Calculated properties

Within PBE0, SnHgS2 [#160] is found to have a calculated band gap of 1.76 eV.

Within DD-PBE0+SOC, HgZn3S2Se2 [Pm] (+3% uniaxial strain along [100], other dimensions held) is found to have a calculated band gap of 1.57 eV.

MoPd8 [I4/mmm] was studied in r2SCAN, where its calculated band gap equals 0.00 eV.

Within HSE06+D3(BJ), TiSnPtSe6 [#156] (under biaxial strain of +1.2% in the (0001) plane) is found to have a calculated band gap of 0.00 eV.

Nb3Mo3SnGe [R3] was studied in r²SCAN+SOC, where its calculated band gap equals 0.00 eV.

Within HISS, Mg6Pd2Al [#164] is found to have a calculated band gap of 0.00 eV.

Measurements on CdSe (F-43m) find a band gap of 1.7 eV (zincblende, 300 K). cubic cadmium selenide [#216] was studied in PBEsol+D3(BJ), where its calculated band gap equals 0.43 eV.

Experimentally, unstrained Cu2HgSnS4 (I-42m) has a band gap of 0.9 eV (powder, diffuse reflectance). Cu2HgSnS4 [I-42m] (+2% uniaxial strain along [110]) was studied in HSE06, where its calculated band gap equals 0.67 eV.

MgTi2Au3 [#123] was studied in HSE06, where its calculated band gap equals 0.00 eV.

AgHg2InTeSe3 [Cm] was studied in HSE06, where its calculated band gap equals 0.40 eV.

Within LDA, BaInGaTe4 [#111] is found to have a calculated band gap of 0.62 eV.

Ca3P2 [P-3m1] was studied in HSE06, where its calculated band gap equals 1.62 eV.

Within HSE06, TiRuAl2 [#216] (under biaxial strain of +2.4% in the (001) plane) is found to have a calculated band gap of 0.99 eV.

As measured, AgInTe2 (I-42d) has a band gap of 0.99 eV (300 K, indirect, absorption). Within GW (G0W0@r²SCAN), silver indium telluride [#121] is found to have a calculated band gap of 1.86 eV.

Sr2Ca2SbBiO [#107] was studied in DD-r²SCANH, where its calculated band gap equals 1.76 eV.

Within HSE06, RhCuTe4 [#10] (under 4 GPa pressure) is found to have a calculated band gap of 0.00 eV.

InGaPSb [Pm] was studied in PBEsol0+SOC, where its calculated band gap equals 0.98 eV.

Rb2CdZn2O4 [#12] was studied in DD-RSH-CAM, where its calculated band gap equals 4.00 eV.

LiPbNO [#160] was studied in HSE06, where its calculated band gap equals 0.73 eV.

In experiments on Cu2Se (phase not stated), the band gap is 1.2 eV. Within r²SCAN0, copper(I) selenide [#224] is found to have a calculated band gap of 3.84 eV.

Na3ScCl6 [R-3] was studied in M06-2X, where its calculated band gap equals 8.74 eV.

Ni4GeSi [P4mm] was studied in HSE06, where its calculated band gap equals 0.00 eV.

As measured, unstrained ZrPd2Al (Heusler, Fm-3m) has a band gap of 0 eV (a metal, no gap). Within MS-B86bl, ZrPd2Al [#225] (lattice fixed to that of ZrPd2In) is found to have a calculated band gap of 0.00 eV.

Within GW (G0W0@r²SCAN), NaTaN2 [I-42d] is found to have a calculated band gap of 3.83 eV.

L21 TiCu2Al (under biaxial strain of +1% in the (110) plane) was studied in r²SCAN+D3(BJ)-ATM, where its calculated band gap equals 0.00 eV.

WCo3 [#139] was studied in PBEsol+SOC, where its calculated band gap equals 0.00 eV.

K2TeBr4I2 [#87] was studied in SOGGA11, where its calculated band gap equals 2.30 eV.

Within HSE06, LaIn2SbTe6 [Pm] is found to have a calculated band gap of 1.14 eV.

Experimentally, PbSb2O6 (P-31m) has a band gap of 3.54 eV (powder, UV-vis diffuse reflectance). lead metaantimonate [#12] was studied in GW (G0W0@r²SCAN), where its calculated band gap equals 2.91 eV.

NaBeAs [#129] was studied in PBEsol+D3(BJ), where its calculated band gap equals 1.29 eV.

Within r2SCAN, Ba4CaSe5 [#166] (sheared by +1.12% between the [0001] and [1-100] axes) is found to have a calculated band gap of 2.29 eV.

Within HSE06, Ti3RuCN3 [#160] (lattice fixed to that of Ti3NbCN3) is found to have a calculated band gap of 0.00 eV.